Experiment gives CoTe2 (Pnnm) a band gap of 0 eV (a metal, no gap). r²SCAN+DMFT at 600 K with a fixed double counting, paramagnetic predicts that CoTe₂ in Pa3̄ (double counting: fixed, bands: r2scan, kelvin: 600) has an E_g (DMFT, paramagnetic) of 0.0 eV, a maximum persistent local magnetic moment along one axis in the paramagnetic state (DMFT) of 0.55 μ_B and a largest instantaneous local magnetic moment along one axis from DMFT of 1.42 μ_B.

r²SCAN+DMFT at 600 K with a fixed double counting, paramagnetic gives NbNi₂Pd₉ in P3̄m1 (double counting: fixed, bands: r2scan, kelvin: 600) an E_g (DMFT, paramagnetic) of 0.0 eV, a maximum persistent local magnetic moment along one axis in the paramagnetic state (DMFT) of 0.53 μ_B and a largest instantaneous local magnetic moment along one axis from DMFT of 1.70 μ_B.

r²SCAN+DMFT at 600 K with a fixed double counting, paramagnetic predicts that ScHf5Nb2Mn11 in Pm (double counting: fixed, bands: r2scan, kelvin: 600) has an E_g (DMFT, paramagnetic) of 0.0 eV, a maximum persistent local magnetic moment along one axis in the paramagnetic state (DMFT) of 1.12 μ_B and a largest instantaneous local magnetic moment along one axis from DMFT of 2.35 μ_B.

r²SCAN+DMFT at 600 K with a fixed double counting, paramagnetic gives Nb2Fe3Sn in P63/mmc (double counting: fixed, bands: r2scan, kelvin: 600) an E_g (DMFT, paramagnetic) of 0.0 eV.

r²SCAN+DMFT at 600 K with a fixed double counting, paramagnetic gives Ti₅Mn₇Sn₄ in P4̄3m (double counting: fixed, bands: r2scan, kelvin: 600) an E_g (DMFT, paramagnetic) of 0.0 eV, a long-lived local magnetic moment (DMFT) of 1.98 μ_B and a DMFT instantaneous local magnetic moment of 2.68 μ_B.

PBEsol+DMFT at 600 K with a fixed double counting, paramagnetic gives SrFe₄C₃ in P4/mmm (double counting: fixed, bands: pbesol, kelvin: 600) an E_g (DMFT, paramagnetic) of 0.0 eV, a ratio of the DMFT effective mass to the band mass of 1.83, a DMFT-calculated electronic heat capacity coefficient per f.u. of 51.1 mJ/(mol K²), a maximum persistent local magnetic moment along one axis in the paramagnetic state (DMFT) of 0.66 μ_B and a largest instantaneous local magnetic moment along one axis from DMFT of 1.87 μ_B.

PBEsol+DMFT at 600 K with a fixed double counting, paramagnetic predicts that YTh₄CoPd₁₄ in C2/m (double counting: fixed, bands: pbesol, kelvin: 600) has an E_g (DMFT, paramagnetic) of 0.0 eV, a ratio of the DMFT effective mass to the band mass of 1.69, a DMFT-calculated electronic heat capacity coefficient per f.u. of 22.8 mJ/(mol K²), a maximum persistent local magnetic moment along one axis in the paramagnetic state (DMFT) of 0.58 μ_B and a largest instantaneous local magnetic moment along one axis from DMFT of 1.44 μ_B.

r²SCAN+DMFT at 600 K, paramagnetic gives KCr4O8 in I4/m (double counting: following, bands: r2scan, kelvin: 600) an E_g (DMFT, paramagnetic) of 0.0 eV, a long-lived local magnetic moment (DMFT) of 2.15 μ_B and a DMFT instantaneous local magnetic moment of 2.49 μ_B.

PBEsol+DMFT at 600 K, paramagnetic gives LiTi₂VN₄ in I4̄m2 (double counting: following, bands: pbesol, kelvin: 600) an E_g (DMFT, paramagnetic) of 0.0 eV.

r²SCAN+DMFT at 600 K with a fixed double counting, paramagnetic gives Na₂RhH₂ in I4/mmm (double counting: fixed, bands: r2scan, kelvin: 600) an E_g (DMFT, paramagnetic) of 0.0 eV, a ratio of the DMFT effective mass to the band mass of 1.23, a DMFT-calculated electronic heat capacity coefficient per f.u. of 2.3 mJ/(mol K²), a maximum persistent local magnetic moment along one axis in the paramagnetic state (DMFT) of 0.10 μ_B and a largest instantaneous local magnetic moment along one axis from DMFT of 1.02 μ_B.

PBEsol+DMFT at 600 K with a fixed double counting, paramagnetic gives LaNi2P4 in I4/mmm an E_g (DMFT, paramagnetic) of 0.0 eV, a ratio of the DMFT effective mass to the band mass of 1.13, a DMFT-calculated electronic heat capacity coefficient per f.u. of 4.4 mJ/(mol K²), a largest instantaneous local magnetic moment along one axis from DMFT of 0.97 μ_B and a maximum persistent local magnetic moment along one axis in the paramagnetic state (DMFT) of 0.05 μ_B.

PBEsol+DMFT at 600 K with a fixed double counting, paramagnetic predicts that zinc blende MnN (double counting: fixed, bands: pbesol, kelvin: 600) has an E_g (DMFT, paramagnetic) of 0.0 eV, a ratio of the DMFT effective mass to the band mass of 1.92, a DMFT-calculated electronic heat capacity coefficient per f.u. of 4.9 mJ/(mol K²), a maximum persistent local magnetic moment along one axis in the paramagnetic state (DMFT) of 0.78 μ_B and a largest instantaneous local magnetic moment along one axis from DMFT of 2.08 μ_B.

r²SCAN+DMFT at 600 K, paramagnetic gives Li₄NbV₂Mo₅N₁₂ in P321 (double counting: following, bands: r2scan, kelvin: 600) an E_g (DMFT, paramagnetic) of 0.0 eV, a maximum persistent local magnetic moment along one axis in the paramagnetic state (DMFT) of 0.60 μ_B and a largest instantaneous local magnetic moment along one axis from DMFT of 1.65 μ_B.

r²SCAN+DMFT at 600 K with J = 0.4 eV and a fixed double counting, paramagnetic gives FePdAs in P4/nmm (j: 0.4, double counting: fixed, bands: r2scan, kelvin: 600) an E_g (DMFT, paramagnetic) of 0.0 eV, a maximum persistent local magnetic moment along one axis in the paramagnetic state (DMFT) of 0.48 μ_B and a largest instantaneous local magnetic moment along one axis from DMFT of 1.63 μ_B.

r²SCAN+DMFT at 600 K with a fixed double counting, paramagnetic predicts that ScZr₄Ti₃Fe₁₆ in P4̄3m (double counting: fixed, bands: r2scan, kelvin: 600) has an E_g (DMFT, paramagnetic) of 0.0 eV.

PBEsol+DMFT at 600 K with a fixed double counting, paramagnetic predicts that YCoSn in Pnma (double counting: fixed, bands: pbesol, kelvin: 600) has an E_g (DMFT, paramagnetic) of 0.0 eV, a ratio of the DMFT effective mass to the band mass of 1.54, a DMFT-calculated electronic heat capacity coefficient per f.u. of 9.9 mJ/(mol K²), a maximum persistent local magnetic moment along one axis in the paramagnetic state (DMFT) of 0.43 μ_B and a largest instantaneous local magnetic moment along one axis from DMFT of 1.50 μ_B.

PBEsol+DMFT at 600 K with a fixed double counting, paramagnetic gives CoPtSn₂ in P3̄m1 (double counting: fixed, bands: pbesol, kelvin: 600) an E_g (DMFT, paramagnetic) of 0.0 eV, a ratio of the DMFT effective mass to the band mass of 1.27, a DMFT-calculated electronic heat capacity coefficient per f.u. of 6.3 mJ/(mol K²), a maximum persistent local magnetic moment along one axis in the paramagnetic state (DMFT) of 0.17 μ_B and a largest instantaneous local magnetic moment along one axis from DMFT of 1.37 μ_B.

r²SCAN+DMFT at 600 K, paramagnetic gives CrTa2O7 in I-4m2 (double counting: following, bands: r2scan, kelvin: 600) an E_g (DMFT, paramagnetic) of 0.0 eV, a long-lived local magnetic moment (DMFT) of 2.00 μ_B and a DMFT instantaneous local magnetic moment of 2.36 μ_B.

r²SCAN+DMFT at 600 K with a fixed double counting, paramagnetic gives Ca₃Pd₂Zn₉ in Immm an E_g (DMFT, paramagnetic) of 0.0 eV, a ratio of the DMFT effective mass to the band mass of 1.00, a largest instantaneous local magnetic moment along one axis from DMFT of 0.44 μ_B and a maximum persistent local magnetic moment along one axis in the paramagnetic state (DMFT) of 0.01 μ_B.

r²SCAN+DMFT at 600 K with a fixed double counting, paramagnetic predicts that Sc₂Co₂NiCuIn₂ in P4̄m2 (double counting: fixed, bands: r2scan, kelvin: 600) has an E_g (DMFT, paramagnetic) of 0.0 eV, a maximum persistent local magnetic moment along one axis in the paramagnetic state (DMFT) of 0.54 μ_B and a largest instantaneous local magnetic moment along one axis from DMFT of 1.48 μ_B.

r²SCAN+DMFT at 600 K with a fixed double counting, paramagnetic predicts that SrNi₅ in P6/mmm (double counting: fixed, kelvin: 600) has an E_g (DMFT, paramagnetic) of 0.0 eV and a maximum persistent local magnetic moment along one axis in the paramagnetic state (DMFT) of 0.20 μ_B.

PBEsol+DMFT at 600 K with a fixed double counting, paramagnetic predicts that Heusler Pd₂TiSn (double counting: fixed, bands: pbesol, kelvin: 600) has an E_g (DMFT, paramagnetic) of 0.0 eV, a ratio of the DMFT effective mass to the band mass of 1.24, a DMFT-calculated electronic heat capacity coefficient per f.u. of 6.3 mJ/(mol K²), a maximum persistent local magnetic moment along one axis in the paramagnetic state (DMFT) of 0.24 μ_B and a largest instantaneous local magnetic moment along one axis from DMFT of 1.64 μ_B.

PBEsol+DMFT at 600 K, paramagnetic gives BaCoN in Cmcm (double counting: following, bands: pbesol, kelvin: 600) an E_g (DMFT, paramagnetic) of 0.0 eV, a ratio of the DMFT effective mass to the band mass of 4.88, a DMFT-calculated electronic heat capacity coefficient per f.u. of 50.6 mJ/(mol K²), a maximum persistent local magnetic moment along one axis in the paramagnetic state (DMFT) of 1.30 μ_B and a largest instantaneous local magnetic moment along one axis from DMFT of 1.82 μ_B.

PBEsol+DMFT at 600 K with U = 7.8 eV and a fixed double counting, paramagnetic gives tetragonal spinel CoV₂O₄ (u: 7.8, double counting: fixed, bands: pbesol, kelvin: 600) an E_g (DMFT, paramagnetic) of 0.6 eV, a maximum persistent local magnetic moment along one axis in the paramagnetic state (DMFT) of 2.77 μ_B and a largest instantaneous local magnetic moment along one axis from DMFT of 2.81 μ_B.